DFT results

ZrNiSb (P6₃mc, No. 186) was studied in PET-OMat-S (machine-learned potential), where its formation enthalpy equals -0.62 eV per atom. In experiments on KAuF6 (R-3m), the volume is 14.83 Å³/atom (diffraction). Within CAM-B3LYP, potassium hexafluoroaurate (R3̄m, No. 166) is found to have an atomic volume of 15.5 A^3/atom.